Computed values

Task: estimate the r²SCAN result for AcAl3C3 [Pm-3n].
Answer: average surface energy of the equilibrium crystal shape 1.07 J/m2, equilibrium crystal shape (ECS) flatness 1, elongation ratio of the Wulff shape 1, particle sphericity from the Wulff construction 0.95 and formation energy of a 5 nm nanoparticle -0.040 eV/atom

Q: What does HSE (33% exact exchange) give for (Na, Sb)-codoped SnS (10^20.5 and 10^20.4 cm⁻³, respectively) grown at 700 °C and an anion share of 0.8?
A: The acceptor ionization energy E_A is 0.00140 eV.

Task: estimate the PBE result for the (001) facet of Ni2S2Tl [I4/mmm] (nonmagnetic calculation).
Answer: γ_surf 0.1 J/m2

Q: What does r²SCAN give for yttrium oxychloride [R-3m]?
A: The mass density is 3.90 g/cm³, the E_hull (compound itself excluded from the hull) is -101 meV atom⁻¹ and the E_coh is 6.19 eV/atom.

Q: What does HSE06 give for Cd2KP3Zn2 [R-3m]?
A: The computed minimum direct energy gap is 1.06 eV.

Task: estimate the r²SCAN result for YAlO3 [R-3c].
Answer: cell volume per atom 10 A^3/atom
In the lab, YAlO3 (P63/mmc) shows a volume of 12.34 Å³/atom (diffraction).

Q: What does r²SCAN give for B2 RuTi [Pm-3m]?
A: The formation enthalpy is -0.8 eV/atom.
As measured, it has a formation enthalpy of -154 kJ/mol, or -0.7981 eV/atom (calorimetry).

Q: What does r²SCAN give for Li2Na6O18Ti7 [C2221]?
A: The formation enthalpy is -2.9 eV/atom.

Task: estimate the r²SCAN result for sodium thioarsenate [P-421c].
Answer: cell volume per atom 22 A^3/atom

Task: estimate the HSE06 result for BaGeO6Po [P312].
Answer: computed E_gap 3.1 eV

Task: estimate the r²SCAN result for Ruddlesden-Popper barium orthostannate.
Answer: mass density 6.60 g/cm³, E_hull (compound itself excluded from the hull) -30 meV atom⁻¹ and E_coh 5.28 eV/atom
In experiments on Ba2SnO4 (I4/mmm), the density is 6.4 g/cm³ (nanostructure, experimental, nanocrystalline powder, hydrostatic in toluene).

Q: What does r²SCAN give for LiBO2 [I-42d]?
A: The Fröhlich electron–LO-phonon coupling constant α for the conduction band is 1.79, the large-polaron binding energy E_p (electrons) is 217.1 meV, the effective mass of the large electron polaron is 0.755 m0, the Fröhlich hole–LO-phonon coupling constant α is 3.32, the binding energy of the large hole polaron is 413.3 meV and the effective mass of the large hole polaron is 3.895 m0.

Task: estimate the r²SCAN+rVV10 result for F6SnTi [R-3].
Answer: magnetization M 0.0 Bohr magnetons per atom

Task: estimate the PET-MAD result for the (110) facet of Ge2IrTh [Cmcm].
Answer: machine learning force field (MLFF) energy of nondissociative CH4 adsorption at MLFF-relaxed geometries -0.60 eV

Task: estimate the r²SCAN result for Pb(AsF6)F3 [C2/c].
Answer: cell volume per atom 14 A^3/atom

Task: estimate the PBE result for the (100) facet of C15 LuRh2.
Answer: γ_surf 1.8 J/m2

Q: What does G0W0 from r²SCAN give for YBi2TcO8 [C2/m]?
A: The computed electronic energy gap E_g in the G0W0 approximation is 3.50 eV.

Q: What does r²SCAN+rVV10 give for LiCdPO4 [I-4]?
A: The formation enthalpy is -2.2 eV/atom.

Q: What does r²SCAN give for CuGeZr [Pnma]?
A: The formation enthalpy is -0.6 eV/atom.

Q: What does r²SCAN+rVV10 give for BaBiO2Cl [Cmcm]?
A: The formation enthalpy is -2.3 eV/atom.

Q: What does r²SCAN give for AuMg3 [P63/mmc]?
A: The mass density is 5.60 g/cm³, the E_hull (compound itself excluded from the hull) is 19 meV atom⁻¹, the E_coh is 2.55 eV/atom and the DOS(E_F) is 0.27 per eV per atom.

Task: estimate the DFT code (PBEsol) result for GaN: GaN with 3 N removed, in charge state +2, structure f772fb.
Answer: ΔE vs. initial structure -0.28 eV

Task: estimate the r²SCAN+rVV10 result for SeTeZr [F-43m].
Answer: mass density 5.66 g/cm³, E_hull (compound itself excluded from the hull) 35 meV atom⁻¹, E_coh 5.01 eV/atom and DOS(E_F) 0.04 per eV per atom

Task: estimate the r²SCAN result for Au2Mg10Pd9 [P-3].
Answer: magnetization M 0.0 Bohr magnetons per atom

Q: What does our DFT code (PBEsol) give for MoS2: monolayer MoS2 with 3 Mo removed, structure fb94e3?
A: The ΔE vs. initial structure is 0.14 eV.

Task: estimate the VASP (PBEsol with hybrid band edges) result for niobium-doped WSe2 with a dopant concentration of 10^20.7 cm⁻³, grown at 1100 °C and anion share 0.7.
Answer: log10 of the p-type carrier density in 1/cm³ 20.70, acceptor ionization energy E_A 0.139 eV and dopant supersaturation -0.107 eV

Q: What does r²SCAN give for the (10-11) facet of GaGeIrNi [R3]?
A: The CH4 adsorption energy ΔE_ads in the molecular state from r2SCAN is -0.14 eV.

Q: What does r²SCAN give for the (001) facet of Ge2Rh2Sr [I4/mmm]?
A: The γ_surf is 1.0 J/m2.

Task: estimate the r²SCAN+rVV10 result for CsO2Sc [P63/mmc].
Answer: mass density 5.47 g/cm³, E_hull (compound itself excluded from the hull) 77 meV atom⁻¹ and E_coh 5.56 eV/atom

Task: estimate the r²SCAN+rVV10 result for EuMg2Sb2 [P-3m1] (remark: the magnetic order is undecided).
Answer: highest magnetic moment on any atom 6.92 μ_B, saturation magnetization 0.00 T and energy change from FM to the most stable non-FM ordering 0.0 meV per magnetic atom
When it is measured, the saturation moment per atom is 1.4 μB (trigonal CaAl2Si2-type, single crystal, in a saturating field, 1.8 K, isothermal magnetization up to 5.5 T).

Task: estimate the HSE06 result for O3SbTl3 [P21/c].
Answer: computed minimum direct energy gap 2.42 eV

Task: estimate the HSE06 result for Pr2OSe2 [P21/c].
Answer: formation enthalpy -2.6 eV/atom